DFT results

Sc$_{3}$Zn$_{3}$N in No. 227 by r2SCAN -> V/N 15.4 A^3/atom
Be$_{2}$TeSe in No. 122 by r2SCAN+rVV10 -> bulk modulus K 70 GPa
UNiAs$_{2}$ in No. 129 by PBEsol -> bulk modulus K 134 GPa
Bi3AsTe6 in R3m, (11-20) surface by r2SCAN+rVV10 -> surface energy σ 0.50 J/m²
SmSI in R-3m by optB86b-vdW (remark: 4f moments left out) -> net spin moment 0.00 μB/atom
Mg$_{3}$CdTe$_{4}$ in No. 115, Rh replacing Mg by the study of a defect in HSE06 (with r2SCAN+rVV10's lattice and size correction) -> HSE06 donor ionization energy 2.44 eV, HSE06 acceptor ionisation energy of the defect, measured from the top of the valence band 1.71 eV, deepest defect level from the nearest band edge (HSE06) 1.06 eV
BaPt$_{3}$Cu$_{2}$ in No. 191 by LDA -> net spin moment 0.00 μB/atom
Y$_{4}$TiN$_{5}$ in No. 71 by r2SCAN -> density 5.82 g/cc, energy above the lowest-energy combination of other phases 113 meV atom⁻¹, atomisation energy per atom 6.35 eV per atom, total DOS at the Fermi energy 0.21 per eV per atom
zinc-blende MgSe(110) slab in No. 216, atoms: as cut by HSE06, as a correction to r2SCAN+rVV10 -> ionization energy (HSE06) 5.83 eV, E$_{vac}$ − E$_{C}$ (HSE06) 2.16 eV
ZnGa$_{2}$GeN$_{4}$ in No. 31 by HSE06 -> theoretical direct gap E$_{g}$^dir 3.27 eV, theoretical electronic band gap E$_{g}$ with SOC included 3.27 eV [observed: ZnGa2GeN4 (alloy, P63mc): band gap 3.02 eV]
MgPd$_{6}$Sn in No. 123 by r2SCAN+rVV10 -> V/N 15.4 A^3/atom
MnP$_{3}$O$_{9}$ in No. 9 by r2SCAN+U (remark: the magnetic order is undecided) -> net spin moment 0.10 μB/atom